Calculated properties

[rev-vdW-DF2] Zr2WAlN4 in Cm: volume per atom = 11.2 A^3/atom
[PBEsol] ordered AlTa0.5Nb0.5O4 in Pnc2, (100) in-plane biaxial strain of +0.75%: volume per atom = 10.1 A^3/atom
[MEAM (force field)] face-centered cubic Co, (110) in-plane biaxial strain of -0.5%: volume per atom = 11.0 A^3/atom [observed: unstrained Co (Fm-3m): volume 11.13 Å³/atom (291 K, diffraction)]
[PBE] η-AuSn4 in Ccce, -0.75% biaxial strain in the (001) plane: volume per atom = 26.5 A^3/atom [observed: unstrained AuSn4 (Aea2): volume 24.84 Å³/atom (diffraction)]
[PBEsol] TiO2 in P3_121, (0001) in-plane biaxial strain of -2%: volume per atom = 18.6 A^3/atom [observed: unstrained TiO2 (P42/mnm): volume 10.39 Å³/atom (300 K, diffraction)]
[LDA] Cu4CoNiSn2 in Amm2, -1.2% strain applied along the [001] axis: volume per atom = 12.8 A^3/atom
[PET-MAD-S 1.6 (machine-learned potential)] TaNbN2 in Imm2: volume per atom = 10.8 A^3/atom
[PBE] K6ZnTe4 in P6_3mc, (0001) in-plane biaxial strain of -1%: volume per atom = 39.9 A^3/atom